Simulation summary

Formula, Space group, Case, Functional, Remark, Result, observed
monoclinic Ni5CdB4, C2/m, -, DFT-r2SCAN, -, mean atomic volume 9 Å3/atom, -
tetragonal Be4GeS6, I-42d, (103) face, DFT-r2SCAN, may be polar, surface energy γ 0.8 J m⁻², -
trigonal CaBe2As2, P-3m1, -, r²SCAN+rVV10, -, bulk elastic modulus 77 GPa, -
orthorhombic Ti2OsO6, Pmma, -, DFT-r2SCAN, -, ρ 6.67 g/cc; formation energy ΔE_cp relative to the most competing phases 32 meV atom⁻¹; energy of cohesion 6.37 eV/atom; DOS at E_F 0.21 per eV per atom, -
Cd2Ta2O7, Fd-3m, -, DFT-r2SCAN, -, ρ 8.27 g/cc; formation energy ΔE_cp relative to the most competing phases -27 meV atom⁻¹; energy of cohesion 5.92 eV/atom, -
orthorhombic Ca2AuGe3, Fmmm, -, DFT-r2SCAN, -, heat of formation -0.7 eV/atom, -
rhombohedral Ca4Fe14O25, R32, -, r²SCAN+U, -, shear modulus 62 GPa; elastic modulus (E) 164 GPa, -
CuAu-ordered Ga2SbAs, P-4m2, -, DFT-HSE06, -, theoretical minimum direct band gap 0.66 eV, "GaAs0.5Sb0.5 (alloy, F-43m): band gap 0.81 eV"
trigonal KLa2PTe2, P-3m1, -, r²SCAN+rVV10, -, shear modulus 24 GPa; elastic modulus (E) 60 GPa, -
CsPt4Al4, I422, -, DFT-r2SCAN, -, ρ 9.44 g/cc; formation energy ΔE_cp relative to the most competing phases 246 meV atom⁻¹; energy of cohesion 4.94 eV/atom; DOS at E_F 0.44 per eV per atom, -
hexagonal NaMg2Hf3, P-6m2, (0001) face, r²SCAN+rVV10, -, WF 2.1 eV, -
alpha-NaFeO2-type KBiS2, -, -, r²SCAN+rVV10, -, mean atomic volume 27 Å3/atom, "volume 27.18 Å³/atom (293 K, diffraction)"